In2O(PO4) (P-1): theory against experiment

Volume: calculated: PBEsol 12.54 Å³/atom; HSEsol 12.23 Å³/atom; r2SCAN 12.54 Å³/atom; MACE-MPA-0+D3(BJ) (machine-learned potential) 12.8 Å³/atom; LDA 12.1 Å³/atom; r2SCAN+rVV10 12.35 Å³/atom; SevenNet-l3i5+D3(BJ) (machine-learned potential) 12.75 Å³/atom; PBE 13.13 Å³/atom; MACE-MPA-0 (machine-learned potential) 13.18 Å³/atom; AFQMC on the volume (with the RPA's size correction) 12.35 Å³/atom | measured: 12.28 Å³/atom (diffraction)